- CsCl-type MgPd (space group Pm-3m): DFT-r2SCAN average DOS within approximately ±0.2 eV of the Fermi level 0.430 states/eV per atom, average Fermi velocity 8.348 10⁵ m/s
- PbPtTh (space group P-62m), in the ThCoPb lattice: DFT-r2SCAN average DOS within approximately ±0.2 eV of the Fermi level 0.788 states/eV per atom
- Cu3Mg3P4 (space group P-43m): TPSS average DOS within approximately ±0.2 eV of the Fermi level 0.529 states/eV per atom
- GePd2Pt2Si3 (space group Pm), +1% biaxial strain parallel to (001), zero out-of-plane strain: DFT-PBE average DOS within approximately ±0.2 eV of the Fermi level 0.286 states/eV per atom, elastic strain energy 2.940 meV/atom, mean in-plane stress (negative in compression) 3.120 GPa
- V2CO (space group R-3m), -4.5% biaxial strain in the (0001) plane, other dimensions held: DFT-PBEsol average DOS within approximately ±0.2 eV of the Fermi level 0.522 states/eV per atom, average Fermi velocity 4.197 10⁵ m/s, elastic strain energy 83.53 meV/atom, mean in-plane stress (negative in compression) -36.13 GPa
- Hg2Pb3Te5 (space group C2/m): DFT-PBEsol average DOS within approximately ±0.2 eV of the Fermi level 0.313 states/eV per atom
- Ag (space group Fm-3m): DFT-PBEsol average DOS within approximately ±0.2 eV of the Fermi level 0.263 states/eV per atom, average Fermi velocity 14.19 10⁵ m/s, G_VRH 34.84 GPa, Hill-averaged Young's modulus 95.23 GPa, elastic stiffness c11 143.6 GPa, elastic stiffness c12 106.7 GPa [observed: shear modulus = 29 GPa (polycrystal, cast block, average over directions, torsion), Young's modulus = 83 GPa (polycrystal, annealed, commercial purity), C11 = 124 GPa (single crystal, 300 K), C12 = 92 GPa (cubic, 298 K)]
- Fe5Ni3 (space group C222): DFT (LDA) average DOS within approximately ±0.2 eV of the Fermi level 0.834 states/eV per atom, spin polarisation near the Fermi level -58.62 %, maximum local spin moment 2.671 μ_B